crystal, space group, case, lab value, theory, remark, result
cubic trinickel silicide, Pm-3m, -, Young's modulus = 139.3 GPa, DFT-LDA, -, density of states N(E) averaged over approximately EF ± 0.2 eV 0.529 states/eV per atom; average Fermi velocity 1.542 10⁵ m/s; isotropic shear modulus μ (Hill approximation) 124.8 GPa; polycrystalline Young's modulus (Hill) 323.6 GPa; elastic modulus C11 387.5 GPa; elastic modulus C12 203.7 GPa
hexagonal Nb3Ta2N5, P-6m2, -, -, DFT (PBE), doubtful, density of states N(E) averaged over approximately EF ± 0.2 eV 0.077 states/eV per atom
hexagonal TaMoN2, P-6m2, -, -, DFT-LDA, -, density of states N(E) averaged over approximately EF ± 0.2 eV 0.500 states/eV per atom; average Fermi velocity 3.672 10⁵ m/s
L10 NiFe, P4/mmm, started as P4/mmm, "NiFe (alloy, Fm-3m): ordered moment = 2.6 μB (for Fe, neutron diffuse scattering)", r2SCAN meta-GGA, -, density of states N(E) averaged over approximately EF ± 0.2 eV 0.624 states/eV per atom; average Fermi velocity 4.904 10⁵ m/s; DOS spin polarization near EF -52.83 %; largest local spin magnetic moment μ_spin 2.930 Bohr magnetons
hexagonal CrMo2VN4, P-6m2, shear strain of +5.4% between the [11-20] and [0001] directions, -, DFT-LDA, -, density of states N(E) averaged over approximately EF ± 0.2 eV 0.456 states/eV per atom; strain-induced change in total energy 22.68 meV/atom; stress in shear 15.10 GPa
orthorhombic NiPtCoFe, Pmmm, "uniaxially strained by +1.5% along [010], zero transverse strain", -, DFT (PBEsol), -, "density of states N(E) averaged over approximately EF ± 0.2 eV 0.738 states/eV per atom; DOS spin polarization near EF -45.19 %; largest local spin magnetic moment μ_spin 2.853 Bohr magnetons; strain-induced change in total energy 2.376 meV/atom; σ (uniaxial, tension positive) 4.676 GPa"
trigonal Sn2SeTe3, P3m1, fixed Mo2SeTe3 cell, -, DFT (PBE), -, density of states N(E) averaged over approximately EF ± 0.2 eV 0.662 states/eV per atom
rhombohedral VZrSi2, R-3m, fixed ZrTaSi2 cell, -, DFT (PBE), -, density of states N(E) averaged over approximately EF ± 0.2 eV 0.780 states/eV per atom; average Fermi velocity 2.777 10⁵ m/s; directionally averaged bare plasma frequency 3.171 eV; unscreened plasma energy in the basal plane 3.023 eV; Drude plasma energy ħω_p along the c axis 3.448 eV; ρ0λ averaged over transport directions 15.50 10⁻¹⁶ Ω m²
hexagonal In2CdGeO6, P-6m2, -, -, DFT-LDA, -, density of states N(E) averaged over approximately EF ± 0.2 eV 0.084 states/eV per atom
monoclinic Pb2Ge2Se3Te3, Cm, -, -, r2SCAN+rVV10, -, density of states N(E) averaged over approximately EF ± 0.2 eV 0.510 states/eV per atom
rhombohedral TaNbCSi, R3m, -, -, WC, -, density of states N(E) averaged over approximately EF ± 0.2 eV 0.662 states/eV per atom; average Fermi velocity 4.961 10⁵ m/s
rhombohedral Al2Cu2Pt, R3m, -, -, WC, -, density of states N(E) averaged over approximately EF ± 0.2 eV 0.394 states/eV per atom
ZrNb2CN2, P3m1, -, -, SCAN, -, density of states N(E) averaged over approximately EF ± 0.2 eV 0.406 states/eV per atom
trigonal InHgPt, P3m1, "under biaxial strain of -3.6% in the (0001) plane, other dimensions fixed", -, r2SCAN meta-GGA, -, density of states N(E) averaged over approximately EF ± 0.2 eV 0.360 states/eV per atom; strain-induced change in total energy 42.76 meV/atom; average in-plane stress (tensile positive) -9.435 GPa
tetragonal CdSnS2, P4mm, -, -, rev-vdW-DF2, doubtful, density of states N(E) averaged over approximately EF ± 0.2 eV 0.132 states/eV per atom
trigonal Sn4CuPd3, P-3m1, -, -, DFT (PBE), -, density of states N(E) averaged over approximately EF ± 0.2 eV 0.415 states/eV per atom
ZrTiSn2, Pmn21, -, -, r2SCAN+SOC, -, density of states N(E) averaged over approximately EF ± 0.2 eV 0.368 states/eV per atom
rhombohedral Pb5C4Ge, R3m, -, -, vdW-DF-C09, -, density of states N(E) averaged over approximately EF ± 0.2 eV 0.216 states/eV per atom
HfZr2TiN2, Amm2, -, -, DFT (PBE), -, density of states N(E) averaged over approximately EF ± 0.2 eV 0.509 states/eV per atom
face-centered cubic aluminium, -, biaxially strained by +1% in the (001) plane, -, DFT (PBEsol), -, density of states N(E) averaged over approximately EF ± 0.2 eV 0.389 states/eV per atom; average Fermi velocity 14.91 10⁵ m/s; average in-plane stress (tensile positive) 1.908 GPa
orthorhombic VNbO4, Cmmm, uniaxial [001] strain of +2.25%, -, DFT (PBEsol), -, "density of states N(E) averaged over approximately EF ± 0.2 eV 0.651 states/eV per atom; DOS spin polarization near EF 86.18 %; largest local spin magnetic moment μ_spin 1.561 Bohr magnetons; strain-induced change in total energy 4.400 meV/atom; σ (uniaxial, tension positive) 5.152 GPa"
NbSe2, -, "sheet, +2.4% biaxial strain in its plane", -, DFT (PBEsol), -, density of states N(E) averaged over approximately EF ± 0.2 eV 0.957 states/eV per atom; strain-induced change in total energy 15.35 meV/atom; avg. in-plane σ2D (tension > 0) 2.789 N/m
IrPtGe2, Pmc21, "-3.6% biaxial strain in the (010) plane, other dimensions held", -, DFT (PBEsol), -, density of states N(E) averaged over approximately EF ± 0.2 eV 0.150 states/eV per atom
hexagonal Cd4CuAs3, P-6m2, -, -, DFT (PBEsol), -, density of states N(E) averaged over approximately EF ± 0.2 eV 0.333 states/eV per atom
monoclinic InNa, C2/m, -, -, MS2, -, density of states N(E) averaged over approximately EF ± 0.2 eV 0.444 states/eV per atom
orthorhombic CoSiH3, Cmcm, under 4 GPa pressure, -, DFT-LDA, -, density of states N(E) averaged over approximately EF ± 0.2 eV 0.104 states/eV per atom
orthorhombic Ti3HfC2N2, Pmm2, -, -, DFT (PBE), -, density of states N(E) averaged over approximately EF ± 0.2 eV 0.273 states/eV per atom
tetragonal Mn2LaGe2, I4/mmm, biaxially strained by -4.5% in the (001) plane, "unstrained Mn2LaGe2 (ThCr2Si2-type tetragonal, I4/mmm): ordered moment = 3.13 μB (for Mn, 28 K, powder neutron diffraction)", DFT-LDA, -, density of states N(E) averaged over approximately EF ± 0.2 eV 0.643 states/eV per atom; DOS spin polarization near EF 12.84 %; largest local spin magnetic moment μ_spin 1.768 Bohr magnetons; strain-induced change in total energy 41.04 meV/atom; average in-plane stress (tensile positive) -8.419 GPa
L12 Pd3Ni, -, -, -, r2SCAN meta-GGA, -, density of states N(E) averaged over approximately EF ± 0.2 eV 1.335 states/eV per atom; average Fermi velocity 2.946 10⁵ m/s; DOS spin polarization near EF -67.52 %; largest local spin magnetic moment μ_spin 1.030 Bohr magnetons
L12 titanium trialuminide, -, -, -, DFT-LDA, -, density of states N(E) averaged over approximately EF ± 0.2 eV 0.549 states/eV per atom; average Fermi velocity 5.412 10⁵ m/s; energy relative to the C2/m phase -242.7 meV/atom
TaV3N4, R-3m, -, -, r2SCAN+rVV10, -, density of states N(E) averaged over approximately EF ± 0.2 eV 0.732 states/eV per atom
tetragonal CuCoHf2, P4/mmm, fixed Ti2CoCu cell, -, DFT (PBE), -, density of states N(E) averaged over approximately EF ± 0.2 eV 0.722 states/eV per atom; average Fermi velocity 4.607 10⁵ m/s; largest local spin magnetic moment μ_spin 0.000 Bohr magnetons